Computed values

compound, symmetry, method, remark, result, lab value
rhombohedral BaTiO3, R3m, r²SCAN, -, a-axis lattice constant 5.677 Å; cell length c 6.981 Å; density 5.962 g cm⁻³; average distance from each atom to its closest neighbor 2.067 Å; smallest first-neighbour distance of barium 2.781 Å; longest Ba bond length in the first coordination shell 2.913 Å, "a = 5.655, c = 6.955 Å (diffraction); BaTiO3 (P4mm): density 6 g/cm³ (300 K)"
TaMgN2, "I4_1/amd, No. 141", SG4, without LO-TO splitting, maximum zone-center phonon frequency (no LO-TO splitting) 592 cm^-1, -